Simulation summary

Formula & Symmetry & Case & Theory & Remark & Result & measured \\
\hline
Ta2Nb3N5 & #187 & +1.6% (0001) biaxial strain & SCAN & doubtful & DOS within ~0.2 eV of EF 0.062 states/eV per atom & - \\
SnSi4Ge5 & #8 & - & r²SCAN & - & heat of formation 0.04 eV atom⁻¹ & - \\
Zr3Nb2O10 & #12 & - & MACE-MPA-0 (machine-learned potential) & - & mean atomic volume 11.1 Å³ per atom & - \\
AlCu & P63/mmc & - & MACE-MPA-0 (machine-learned potential) & without LO-TO splitting & maximum zone-center phonon frequency (no LO-TO splitting) 267 cm^-1 & - \\
BaSrTi2O6 & I4mm & - & PBE & - & mean atomic volume 12.9 Å³ per atom & - \\
Te2V2O9 & #43 & - & PBEsol & - & heat of formation -1.78 eV atom⁻¹ & - \\
MgCdGa2Al2O8 & #44 & - & r²SCAN & - & mean atomic volume 10.5 Å³ per atom & - \\
CuPt-ordered InGaAs2 & - & +1.5% (0001) biaxial strain & PBEsol & - & strain-induced change in total energy 4.210 meV atom⁻¹; mean biaxial stress (tension positive) 1.788 GPa & - \\
TiSiC2 & P3m1 & +1% biaxial strain in the (0001) plane & PBEsol & - & strain-induced change in total energy 2.557 meV atom⁻¹; mean biaxial stress (tension positive) 3.654 GPa & - \\
Ti2NiAl5 & #3 & - & PBEsol & - & length of lattice vector a 4.743 Å; b-axis lattice constant 5.542 Å; c lattice constant 4.801 Å; density 3.992 g/cm3; mean nearest-neighbor separation 2.668 Å; lattice angle β of the conventional cell 107.5 deg & - \\
Pb2HfNbO6 & I4/m & - & SevenNet-l3i5 (machine-learned potential) & - & elastic stiffness constant C44 30.70 GPa & - \\
double perovskite Cs2CuInBr6 & - & under 1.5 GPa pressure & PBEsol & - & length of lattice vector a 10.52 Å; density 5.263 g/cm3; mean nearest-neighbor separation 2.810 Å; average distance from the Cu site to its 6 nearest neighbors 2.566 Å & - \\
ScNbO4 & #119 & - & PBEsol & - & lowest zone-centre optic mode frequency (negative when imaginary) -43.05 cm^-1 & - \\
La4TiCAs4 & #187 & under 4 GPa pressure & PBEsol & - & mean atomic volume 29.1 Å³ per atom & - \\
InGa3SeS3 & #156 & +1.6% (0001) biaxial strain & GW (G₀W₀@PBE) & - & calculated electronic band gap 1.62 eV & - \\
Fe2CoPdB2 & Cm & - & SevenNet-0 (machine-learned potential) & - & bulk modulus B0 223 GPa & - \\
Mo2S3Se & #156 & -1.5% (0001) biaxial strain & LDA & - & hole eff. mass (directional harmonic avg.) 0.852 m₀ & - \\
RuNiGe4 & #166 & +1% (11-20) biaxial strain & PBEsol & - & DOS within ~0.2 eV of EF 0.486 states/eV per atom; strain-induced change in total energy 1.103 meV atom⁻¹; mean biaxial stress (tension positive) 1.254 GPa & - \\
YScInN3 & C2/m & C2/m order with 57% unlike pairs & rSCAN & doubtful: it includes the strain energy of another functional's geometry & heat of formation -1.35 eV atom⁻¹ & - \\
D019 Fe3Sn & - & - & PBE & - & magnetic moment 1.73 μ_B/atom & net moment 1.7 μB/atom (at 2 K, by SQUID magnetometry, on a single crystal) \\
Sr8VGe2O14 & #5 & - & r²SCAN & - & magnetic moment 0.04 μ_B/atom & - \\
Pb3SnS2Te2 & #123 & - & PET-OMat-S (machine-learned potential) & without LO-TO splitting & maximum zone-center phonon frequency (no LO-TO splitting) 181 cm^-1 & - \\
Au3Cu5Sb8 & P-3m1 & +1% biaxial strain in the (0001) plane & PBEsol & - & mean atomic volume 20.6 Å³ per atom & - \\
1T-HfSe2 & - & -3% (0001) biaxial strain & PBE+D3(BJ) & - & length of lattice vector a 3.604 Å; c lattice constant 6.135 Å; density 8.094 g/cm3; mean nearest-neighbor separation 2.649 Å; shortest Hf nearest-neighbour distance 2.649 Å; longest Hf bond length in the first coordination shell 2.649 Å & unstrained HfSe2 (P-3m1): density 7.46 g/cm³; unstrained HfSe2 (hexagonal, P-3m1): a = 3.75 Å \\